Calculations on a (01-12)-oriented surface of Mn3FeCo4Sb2 (#166) with r2SCAN meta-GGA yield a surface energy per unit area of 1.68 J/m^2.

Calculations on a (012)-oriented surface of Zr2Fe2GeSi (#31) with r2SCAN meta-GGA yield a surface energy per unit area of 2.29 J/m^2.

Calculations on a (001)-oriented surface of Mg3Zn5Hf4O16 (#3) with r2SCAN meta-GGA (remark: may be polar) yield a surface energy per unit area of 1.87 J/m^2.

With HSE06 hybrid DFT, we obtain for Ni13Fe2O16 (#12) a calculated energy band gap of 2.61 eV.

With r2SCAN+rVV10, we obtain for KNb13Bi2 (#129) an enthalpy of formation of -0.04 eV/atom.

With r2SCAN meta-GGA, we obtain for a (213)-oriented surface of Co5Ir2Pd8 (#87) (slab: large) a H2O adsorption energy using the regularized-restored SCAN (r²SCAN) functional of -0.50 eV, a NH3 adsorption energy using the regularized-restored SCAN (r²SCAN) functional of -1.12 eV and an adsorption energy of H2O relative to that of NH3 at the r²SCAN level of 0.62 eV.

With r2SCAN+rVV10, we obtain for CuAsSe (#60) an average volume per atom of 21.1 A^3/atom. Experiment gives CuAsSe (Pbcn) a volume of 21.29 Å³/atom (diffraction).

With r2SCAN+rVV10, we obtain for the (211) surface of Cs2CaO2 (Ibam) a surface energy per unit area of 0.46 J/m^2.

With HSEsol, we obtain for Cs20BiAs3S16F8 (#38) an average volume per atom of 35.8 A^3/atom.

Calculations on GaMoTe2S (#160) with r2SCAN+rVV10 yield a crystal density of 6.20 g/cm^3, a signed distance to the hull of all other phases (positive above) of 69 meV per atom and a cohesive energy per atom of 3.89 eV/atom.

With r2SCAN meta-GGA, we obtain for orthorhombic Y2TiO5 (#62) a crystal density of 4.74 g/cm^3, a signed distance to the hull of all other phases (positive above) of -20 meV per atom and a cohesive energy per atom of 7.13 eV/atom.

Calculations on a neutral tellurium vacancy defect in Rb8PbSn3Te12 (#5) (Te-rich conditions) with HSE06+D3 yield a formation energy E_f of 0.69 eV.

With a learned potential, on a structure that the potential relaxed and DFT didn't, we obtain for Ca5La4Ge10 (#65) a volume of the MLFF-optimized structure without DFT optimization of 25.12 A^3/atom, a MLFF formation energy E_form of the MLFF-optimised structure without DFT re-optimisation of -0.727 eV/atom and a MLIP energy above competing phases (MLIP-relaxed structure, no DFT relaxation) of 52 meV per atom.

Calculations on KAg23Ni7InF48 (#1) with r2SCAN+U yield a shear modulus of 15 GPa and a Young modulus of 42 GPa.

Calculations on CaGe(BO3)2 (#167) with r2SCAN meta-GGA yield a magnetic moment of 0.00 μB/atom.

With r2SCAN meta-GGA, we obtain for Na3CuGa4Si8O24 (#3) a bulk modulus K of 132 GPa.